{"compound": "COSe", "space_group": "R3m", "method": "PBEsol+D3(BJ)", "shear modulus (Hill average) [GPa]": 6.43, "Young's modulus (Hill average) [GPa]": 16.08, "elastic constant C11 [GPa]": 15.03, "elastic constant C12 [GPa]": 5.49, "elastic constant C13 [GPa]": 2.55}
{"compound": "CaNi4Ga3", "space_group": "R-3m", "method": "MACE-MPA-0 (machine-learned potential)", "shear modulus (Hill average) [GPa]": 32.56, "Young's modulus (Hill average) [GPa]": 87.18, "elastic constant C11 [GPa]": 163.3, "elastic constant C12 [GPa]": 96.69, "elastic constant C13 [GPa]": 50.15, "elastic constant C33 [GPa]": 118.3}
{"compound": "Hf3TaP4", "space_group": "P3m1", "method": "PET-OMAD-S (machine-learned potential)", "shear modulus (Hill average) [GPa]": 81.03, "Young's modulus (Hill average) [GPa]": 208.1, "elastic constant C11 [GPa]": 221.5, "elastic constant C12 [GPa]": 111.4, "elastic constant C13 [GPa]": 133.3, "elastic constant C33 [GPa]": 253.7}
{"compound": "SnAu2InBi", "space_group": "P3m1", "method": "MACE-MPA-0 (machine-learned potential)", "shear modulus (Hill average) [GPa]": 6.51, "Young's modulus (Hill average) [GPa]": 18.45, "elastic constant C11 [GPa]": 71.28, "elastic constant C12 [GPa]": 46.08, "elastic constant C13 [GPa]": 27.67, "elastic constant C33 [GPa]": 33.40}
{"compound": "Pb2CdSnTe4", "space_group": "P-1", "method": "PET-OMat-S (machine-learned potential)", "shear modulus (Hill average) [GPa]": 17.10, "Young's modulus (Hill average) [GPa]": 44.83, "highest zone-centre vibration of the computed cell [cm⁻¹]": 115.5, "energy relative to the Cmmm order [meV/atom]": -5.869, "Poisson's ratio (Hill average)": 0.310, "longitudinal speed of sound in a polycrystal [km/s]": 2.933}
{"compound": "palladium (Pd)", "method": "MACE-MPA-0 (machine-learned potential)", "shear modulus (Hill average) [GPa]": 46.28, "Young's modulus (Hill average) [GPa]": 125.1, "elastic constant C11 [GPa]": 170.7, "elastic constant C12 [GPa]": 125.5, "elastic constant C44 [GPa]": 74.48, "Poisson's ratio (Hill average)": 0.352, "measured": "shear modulus 46.15 GPa (cubic, 298 K), Young's modulus 124 GPa (in tension), C11 227.1 GPa (cubic, single crystal), C12 176.04 GPa (fcc, single crystal, 300 K, adiabatic), C44 71.2 GPa (0 K, low-temperature limit), Poisson's ratio 0.394 (fcc)"}
{"compound": "TiNb5Ga2C2", "space_group": "Amm2", "system": "on the lattice of Zr5TiGa2C2", "method": "MACE-MPA-0 (machine-learned potential)", "shear modulus (Hill average) [GPa]": 43.39, "Young's modulus (Hill average) [GPa]": 102.8, "Poisson's ratio (Hill average)": 0.184, "longitudinal speed of sound in a polycrystal [km/s]": 4.111, "transverse speed of sound in a polycrystal [km/s]": 2.557, "elastic Debye temperature [K]": 326.9}
{"compound": "Ba6TiO8", "space_group": "Fm-3m", "method": "r²SCAN", "shear modulus (Hill average) [GPa]": 42.89, "Young's modulus (Hill average) [GPa]": 109.8, "elastic constant C12 [GPa]": 52.42, "elastic constant C44 [GPa]": 40.73, "Poisson's ratio (Hill average)": 0.280}
{"compound": "MnCu14Sn", "space_group": "P4/mmm", "method": "MACE-MPA-0 (machine-learned potential)", "shear modulus (Hill average) [GPa]": 40.54, "Young's modulus (Hill average) [GPa]": 109.5, "elastic constant C11 [GPa]": 191.6, "elastic constant C12 [GPa]": 69.68, "elastic constant C13 [GPa]": 112.1, "elastic constant C33 [GPa]": 134.5}
{"compound": "Mg4PdCu2", "space_group": "R-3m", "method": "PET-OMat-S (machine-learned potential)", "shear modulus (Hill average) [GPa]": 28.89, "Young's modulus (Hill average) [GPa]": 74.43, "elastic constant C11 [GPa]": 100.7, "elastic constant C12 [GPa]": 52.57, "elastic constant C13 [GPa]": 32.28, "elastic constant C33 [GPa]": 94.31}
{"compound": "BaSrCr4O8", "space_group": "P-31m", "method": "rigid-ion Morse (force field)", "remark": "doubtful: it relaxed to a cell whose proportions differ from the given one's by over 8%", "shear modulus (Hill average) [GPa]": 25.45, "Young's modulus (Hill average) [GPa]": 69.75, "elastic constant C11 [GPa]": 142.2, "elastic constant C12 [GPa]": 108.4, "elastic constant C13 [GPa]": 62.92, "elastic constant C33 [GPa]": 97.22}
{"compound": "Li2HgGeS2Se2", "space_group": "Fmm2", "method": "r²SCAN", "shear modulus (Hill average) [GPa]": 17.24, "Young's modulus (Hill average) [GPa]": 45.14, "Poisson's ratio (Hill average)": 0.309, "longitudinal speed of sound in a polycrystal [km/s]": 3.679, "transverse speed of sound in a polycrystal [km/s]": 1.933}